DFT results

VNiC (P-62m); PBEsol (remark: without LO-TO splitting); highest Γ-point phonon frequency: 557 cm-1
PbBe7S5Se3 (P3m1); PET-OMat-S+D3(BJ) (machine-learned potential) (remark: without LO-TO splitting); highest Γ-point phonon frequency: 651 cm-1
LaSc2Ni (P4/mmm); BEEF-vdW (remark: without LO-TO splitting); highest Γ-point phonon frequency: 227 cm-1
Pt5Pb (Cmmm); r²SCAN (remark: without LO-TO splitting); highest Γ-point phonon frequency: 163 cm-1
Mo2Cr3Fe (R-3m); PET-OMat-S (machine-learned potential) (remark: without LO-TO splitting); highest Γ-point phonon frequency: 374 cm-1
CIN (R3m), at 4 GPa; HSE06+D3 (remark: without LO-TO splitting); highest Γ-point phonon frequency: 2314 cm-1; vs lab value: CIN (R3m) at ambient pressure: highest zone-centre phonon 2172 cm⁻¹ (78 K, Raman)
Ca2PCl (R-3m); PBEsol (remark: without LO-TO splitting); highest Γ-point phonon frequency: 276 cm-1
Cs3RbAs4H4 (P1), at 1 GPa; r²SCAN (remark: without LO-TO splitting); highest Γ-point phonon frequency: 2026 cm-1